Computed values

vdW-DF-cx run on Mn3O7Zn (R-3), Ag replacing Zn, 1/4 substitution (remark: not the ground state) finished: net spin moment of the cell = 35 μB, largest spin moment on one atom = 2.697 μB
HSE06 run on Fe2Ir8Ru (C2/m) (remark: not the ground state; doubtful: it includes the strain energy of another functional's geometry) finished: formation energy = -0.1 eV/atom
HSE06 run on CaCuPdZn (R3m) (remark: doubtful: it includes the strain energy of another functional's geometry) finished: formation energy = -0.5 eV/atom
r²SCAN run on MgLa2Cu3Zn4 (P-4m2), neutral Zn vacancy (site 2 of 3), 40-atom cell, from the pure elements finished: formation energy = 1.2 eV
HSE06 run on GeSe4Sn (P1) finished: calculated widest gap near the Fermi level = 2.370 eV, calculated gap between filled and empty levels = 2.370 eV
DSH run on barite-type BaCrO4 finished: calculated widest gap near the Fermi level = 6.495 eV, calculated gap between filled and empty levels = 6.495 eV [experiment: band gap = 2.63 eV]
HSE06 run on CoIr4 (110) surface (I4/m), film 12.6 angstroms in thickness finished: density of states within about 0.2 eV of the Fermi level = 0.553 states/eV per atom, spin polarisation near the Fermi level = -11.44 %, largest spin moment on one atom = 2.328 μB
r²SCAN run on Ir5Nb4Zn (P4/mmm) finished: lattice constant a = 2.878 Å, lattice constant c = 18.60 Å, density = 15.07 g/cm³, mean distance to the nearest neighbour = 2.740 Å, shortest distance between two atoms = 2.636 Å
optB88-vdW run on Ag8AuPt2 (001) surface (C2/m), film 12.2 angstroms in thickness (remark: doubtful: it includes the strain energy of another functional's geometry) finished: surface energy = 1.5 J/m2
MACE-MPA-0 (machine-learned potential) run on Heusler Co2MnGa (Fm-3m), Zn substituting for Mn, 1 in 8 finished: substitution energy = 0.4 eV
GLLB-SC run on H2LiN (C2/c), nanosheet, layer count 3 finished: hole mass (harmonic mean over directions) = 1.167 m_e
HSE06 run on L12 NbRu3 (Pm-3m), Ir replacing Nb, 1/8 substitution (remark: doubtful) finished: substitution energy = 1.3 eV
SOGGA run on Al4CoMnRh2 (I4mm) finished: density of states within about 0.4 eV of the Fermi level = 0.480 states/eV per atom, spin polarisation near the Fermi level = -32.56 %, largest spin moment on one atom = 1.827 μB
r²SCAN run on CoRhTaZn (100) surface (I-4m2), film 8.0 angstroms in thickness finished: density of states within about 0.2 eV of the Fermi level = 0.737 states/eV per atom
LDA run on RbSe8Ti5 (C2/m), neutral Se monovacancy (site 3 of 4), 28-atom supercell finished: density of states within about 0.4 eV of the Fermi level = 0.777 states/eV per atom
M08-SO run on Li2O (Pnma), Cd substituting for Li (3-fold site), 1 in 32 (remark: doubtful) finished: calculated widest gap near the Fermi level = 3.926 eV [experiment: undoped Li2O (Fm-3m): band gap = 8.0 eV]